Computed values

| Compound | Symmetry | experiment | Functional | Remark | Largest local magnetic moment (spin contribution) [μ_B] | Largest absolute orbital contribution to an atom's magnetic moment [μ_B] |
|---|---|---|---|---|---|---|
| CuF2 | Cmce | CuF2 (P21/c): ordered moment 0.75 μB (for Cu, at 1.9 K, by neutron diffraction, on a powder) | r²SCAN+D3(BJ)+SOC | not the ground state | 0.773 | 0.080 |